When In7AlN8 (space group Pm) (-1% biaxial strain in the (001) plane) is calculated with DFT-PBE, the calculated band gap is 0.00 eV.

When CsF<sub>2</sub>N<sub>2</sub>Re (space group C2/c, no. 15) (ε_[100] = -1%, uniaxial) is calculated with DFT-PBEsol, the lattice constant a is 9.125 Å, the lattice constant b is 7.988 Å, the lattice constant c is 6.522 Å, the density is 5.724 g/cm³, the mean distance to the nearest neighbour is 2.005 Å and the shortest distance from N to its first shell of neighbours is 1.743 Å.

We ran GFN1-xTB (tight binding) on GeN<sub>8</sub>Si<sub>5</sub> (space group Pm, no. 6) (-3% biaxial (001) strain at constant perpendicular cell length) and found that its hole mass (harmonic mean over directions) is 1.879 m_e, its energy relative to the unstrained cell is 29.47 meV/atom and its mean in-plane stress, positive in tension is -14.41 GPa.

We ran PET-MAD-S 1.6 (machine-learned potential) on CaGe<sub>3</sub>S<sub>2</sub>Se<sub>2</sub> (space group P4/mmm, no. 123) and found that its lowest optical phonon at the zone centre (negative if imaginary) is -157.2 cm⁻¹.

We ran DFT-PBEsol on B20 manganese monosilicide (+1% biaxial (001) strain at constant perpendicular cell length) and found that its magnetic moment is 0.49 μB per atom. In the lab, unstrained MnSi (P213) shows a saturation moment per atom of 0.2 μB (magnetization measurement).

We ran MACE-MPA-0 (machine-learned potential) on AsCa<sub>2</sub>Rb<sub>2</sub>Sb (space group P4mm, no. 99) and found that its volume is 37.4 Å³ per atom.

When stannite-type copper zinc germanium sulfide is calculated with PET-MAD-S 1.6 (machine-learned potential), the volume is 18.6 Å³ per atom.

When orthorhombic lanthanum tantalate is calculated with DFT-PBEsol, the formation energy is -3.31 eV per atom.

We ran PET-MAD-S 1.6 (machine-learned potential) on GeLi<sub>2</sub>O<sub>6</sub>W (space group P4/m, no. 83) and found that its volume is 10.1 Å³ per atom.

When rutile zinc fluoride (space group P4<sub>2</sub>/mnm, no. 136) (at 2.5 GPa) is calculated with DFT-PBEsol, the volume is 11.3 Å³ per atom. In experiments on ZnF2 (P42/mnm) at ambient pressure, the volume is 11.56 Å³/atom (293 K, diffraction).

When ZrSi3O8 (space group P-4m2) (at 12 GPa) is calculated with DFT-PBE, the calculated smallest direct gap is 3.519 eV.

When CoFeNiPt (space group Pmmm, no. 47) (+2% equibiaxial strain in (001)) is calculated with EAM (force field), the energy relative to the unstrained cell is 2.908 meV/atom and the mean in-plane stress, positive in tension is 1.760 GPa.

We ran DFT (LDA) on Cl<sub>3</sub>Cs<sub>2</sub>F<sub>3</sub>Pt (space group Fmm2, no. 42) (remark: doubtful: it includes the strain energy of another functional's geometry) and found that its formation energy is -1.89 eV per atom.

When Cr<sub>3</sub>Hf<sub>2</sub>N<sub>6</sub>Zr (space group Amm2, no. 38) is calculated with PET-OMat-S (machine-learned potential) (remark: without LO-TO splitting), the highest zone-center phonon is 691 cm⁻¹.

When tetragonal zirconium oxysulfide (space group P4/nmm, no. 129) is calculated with DFT-r2SCAN, the calculated band gap is 1.19 eV.

We ran DFT-r2SCAN on HfW2ZrO8 (space group P2/m) and found that its volume is 12.0 Å³ per atom.

We ran DFT-PBE on Al<sub>2</sub>GaP<sub>3</sub> (space group P3m1, no. 156) (with the lattice vectors of GaAl<sub>2</sub>As<sub>3</sub>) (remark: doubtful) and found that its static dielectric constant is 12.8.

We ran DFT-PBEsol on CuS<sub>3</sub>Ta (space group Pnma, no. 62) (+2% equibiaxial strain in (001)) and found that its longest distance from Ta to its first shell of neighbours is 2.774 Å and its strain normal to the (001) plane is -1.524 %.

When C<sub>2</sub>HfZr (space group Fd-3m, no. 227) is calculated with PET-MAD-S 1.6 (machine-learned potential), the volume is 12.8 Å³ per atom.

When FeMnNi (space group Imm2, no. 44) (+2.4% biaxial (001) strain at constant perpendicular cell length) is calculated with MEAM (force field), the energy relative to the unstrained cell is 14.78 meV/atom and the mean in-plane stress, positive in tension is 7.873 GPa.

When AsW (space group I4<sub>1</sub>md, no. 109) (with the lattice vectors of TaAs) is calculated with DFT-PBEsol, the bulk modulus is 164 GPa.

When Cd5S4Se (space group R3m) (-0.8% biaxial strain in the (10-10) plane) is calculated with DFT-PBEsol, the energy relative to the unstrained cell is 0.978 meV/atom and the mean in-plane stress, positive in tension is -0.631 GPa.

We ran MACE-MPA-0+D3(BJ) (machine-learned potential) on cubic perovskite lithium barium fluoride (applied [110]–[001] shear of +1.5%) (remark: without LO-TO splitting) and found that its highest zone-center phonon is 381 cm⁻¹.

When ZrTi2N3 (space group I4/mmm) (+1% biaxial strain in the (001) plane) is calculated with DFT-r2SCAN, the volume is 10.7 Å³ per atom.

When AsIn<sub>2</sub>P (space group P-4m2, no. 115) (-0.8% equibiaxial strain in (110)) is calculated with DFT-PBEsol, the lowest optical phonon at the zone centre (negative if imaginary) is 54.28 cm⁻¹.

When SnSSe (space group Cc) is calculated with DFT (LDA), the calculated smallest direct gap is 0.987 eV.

We ran optB88-vdW on Co<sub>2</sub>Rh<sub>2</sub>Ru<sub>2</sub>TaTi (space group Pmmm, no. 47) (-2.4% equibiaxial strain in (001)) and found that its density of states within about 0.2 eV of the Fermi level is 1.039 states/eV per atom.

When AlCu<sub>3</sub>In<sub>2</sub>O<sub>6</sub> (space group C2/m, no. 12) is calculated with PBEsol+D3, the volume is 12.3 Å³ per atom.

We ran SevenNet-l3i5 (machine-learned potential) on CuRu3 (space group R-3m) (remark: without LO-TO splitting) and found that its highest zone-center phonon is 256 cm⁻¹.

We ran HSE06@PBE on Cs2CaSnBr6 (space group P4/mmm) and found that its calculated smallest direct gap is 1.804 eV.

When Pd<sub>3</sub>Sn (space group Pmmn, no. 59) (+1.6% biaxial (100) strain at constant perpendicular cell length) is calculated with DFT-PBEsol, the mean distance to the nearest neighbour is 2.791 Å, the shortest distance from Sn to its first shell of neighbours is 2.791 Å and the longest distance from Sn to its first shell of neighbours is 2.915 Å.

When Ga8P3As5 (space group P2) (-1.5% uniaxial strain along [100]) is calculated with DFT-PBEsol, the hole mass (harmonic mean over directions) is 0.133 m_e, the energy relative to the unstrained cell is 2.016 meV/atom and the uniaxial stress, positive in tension is -1.900 GPa.